First-principles data

chromium sesquioxide (space group R3̄c, no. 167), +2% biaxial strain in the (10-10) plane / WC / calculated direct band gap: 1.554 eV; vs measured: Cr2O3 (corundum, R-3c): smallest direct gap 3.2 eV (film, 300 K, UV-Vis-IR absorption)
Ge₂SbScTe₅ (space group P3m1, no. 156) / PBE0 / calculated direct band gap: 1.264 eV
GeSiO₄ (space group Cmmm, no. 65), +2% biaxial strain in the (001) plane, other dimensions held / GW (G0W0 from PBE) / calculated direct band gap: 4.978 eV
Mo₂SSe₃, two-dimensional crystal, -1.5% uniaxial strain along a shortest lattice vector / GFN1-xTB (tight binding) / calculated direct band gap: 1.405 eV
As₂SiTeO₈ (space group Pm, no. 6) / MS2 / calculated direct band gap: 2.106 eV
β-NaS (space group P63/mmc), +3% biaxial strain in the (0001) plane / PBE / calculated direct band gap: 1.330 eV
alpha-germanium(II) telluride (space group R3m, no. 160), at 4.5 GPa / r²SCAN / calculated direct band gap: 0.403 eV
rhombohedral silver bismuth diselenide / PBE / calculated direct band gap: 0.852 eV
KSbS₂ (space group C2/c, no. 15) / PBE / calculated direct band gap: 1.675 eV; vs measured: band gap 1.67 eV (polycrystal, 300 K, database entry flagged as not calculated)
GaAlSb2 (space group P3m1), -3% biaxial strain in the (11-20) plane / PBE0 / calculated direct band gap: 1.094 eV
Ba3SnS5 (space group I4/mcm), +2% biaxial strain in the (001) plane / HSE06@PBE / calculated direct band gap: 2.719 eV
Ca6Bi3Br2Cl (space group P31m) / vdW-DF2 / calculated direct band gap: 1.008 eV